IrAu7 (Fm-3m, No. 225) / optB88-vdW / density of states within about 0.2 eV of the Fermi level 0.578 states/eV per atom
H8N2ClF (F-43m, No. 216), external pressure of 7.5 GPa / HSE06+BSE / binding energy of the lowest direct exciton 0.878 eV / energy of the lowest bright exciton 7.267 eV / refractive index at 589 nm with excitons 1.726
Ca3SO6 (R-3) / HSE06 / calculated smallest direct gap 6.196 eV
SiO2 (Ia-3d, No. 230), biaxially strained by -0.75% in the (111) plane / HSE06 / calculated smallest direct gap 7.430 eV; vs measured: unstrained SiO2 (P42/mnm): optical gap 8.75 eV (single crystal, 290 K, optical absorption threshold)